According to mBEEF, MnPdPt2O6 [Cmmm, No. 65] (remark: not the ground state; doubtful: so small a gap may close between the k-points) has a calculated bandgap energy of 0.05 eV.
At the HSE12 level, OsAlCl6 [R-3m, No. 166] (keeping the OsTlCl6 lattice) shows a calculated bandgap energy of 0.69 eV.
According to DSH, LiCaIrH6 [F-43m, No. 216] (remark: doubtful: the k-points may have missed a band edge, or a crossing of bands) has a calculated bandgap energy of 5.98 eV.
At the hybrid DFT (HSE06) level, MgSnF6 [Fm-3m, No. 225] shows a calculated bandgap energy of 7.50 eV.
At the hybrid DFT (HSE06) level, ScVSi [P4/nmm] shows a calculated bandgap energy of 0.00 eV.
According to DFT-PBEsol, HfZrMoGa [P4mm, No. 99] has a calculated bandgap energy of 0.00 eV.
At the DFT-PBEsol level, ScPtSb [F-43m] (on the lattice of YPtSb) (remark: doubtful: the gap is so narrow that the bands may be crossed or inverted) shows a calculated bandgap energy of 0.13 eV.
At the DFT (r2SCAN) level, CsAgPo [P4/nmm] (+2% biaxial strain in the (001) plane) shows a calculated bandgap energy of 0.85 eV.
At the PBE0 level, HfZr2S2Se4 [P3m1, No. 156] (-1.5% isotropic strain within the (0001) plane) shows a calculated bandgap energy of 1.37 eV.
Experimentally, Mn3Si (Fm-3m) has a band gap of 0 eV (a metal, no gap). At the DFT-PBEsol level, Heusler-type Mn3Si (remark: doubtful) shows a calculated bandgap energy of 0.00 eV.
At the hybrid DFT (HSE06) level, TaNbPt4Al6 [I4/mmm, No. 139] shows a calculated bandgap energy of 0.00 eV.
At the hybrid DFT (HSE06) level, TaNb2Si2 [P4/mbm, No. 127] shows a calculated bandgap energy of 0.00 eV.